C2H10N2O12S4Zn3 (C2/c): calculated and measured properties

Volume: calculated: r2SCAN+rVV10 10.46 Å³/atom | lab: 10.87 Å³/atom (296 K, diffraction)